According to vdW-DF2, VBr2I [Ama2] (spins up-up-down-down) has a magnetic moment of 0.00 μB/atom. At the BEEF-vdW level, Ni2Pt3Fe4 [C2/m] shows a magnetic moment of 1.50 μB/atom. At the LDA level, Au2NpGe2 [I4/mmm] (remark: not the ground state) shows a magnetic moment of 0.81 μB/atom. According to OFR2, Cs2ReF6 (cesium hexafluororhenate(IV)) [P-3m1] (+0.75% biaxial strain in the (0001) plane) has a magnetic moment of 0.33 μB/atom. At the r²SCAN+rVV10 level, MnS6F2 [C2/m] (-2.4% biaxial strain in the (010) plane) shows a magnetic moment of 0.56 μB/atom. According to PBEsol, AgErS2 [I41md] has a magnetic moment of 0.68 μB/atom. According to r²SCAN, Fe9PdPt2 [P4/mmm] (-1% uniaxial strain along [001]) has a magnetic moment of 2.26 μB/atom. At the PBEsol level, NiPt4Co2Fe [P2/m] shows a magnetic moment of 1.08 μB/atom. According to r²SCAN+rVV10, MgIrRuMnC [Pmmm] (remark: not the ground state) has a magnetic moment of 0.77 μB/atom. At the WC level, Sr3Fe3Si2SbO14 [P321] (spins up-up-down) shows a magnetic moment of 0.22 μB/atom. According to TASK, Sn2Co2Cu [Pmma] (+1.6% biaxial strain in the (100) plane, other dimensions held) has a magnetic moment of 0.41 μB/atom. According to BEEF-vdW, GaCo2V [P4/mmm] (P4/mmm order with 67% unlike pairs) has a magnetic moment of 0.50 μB/atom. When GaCo2V (Fm-3m) is measured, the saturation moment per atom is 0.48 μB. According to PBEsol, HgZn2Co3Zr3 [Amm2] has a magnetic moment of 0.04 μB/atom. According to r²SCAN, V3TiO8 [Pm] (+1.2% shear strain between [100] and [010]) has a magnetic moment of 0.25 μB/atom. At the MGGAC level, HfGaCr3Se8 [R3m] (spins up-up-down) shows a magnetic moment of 0.23 μB/atom. According to mTASK, CrCl6 [P-31m] (on the lattice of MoCl6) has a magnetic moment of 0.00 μB/atom.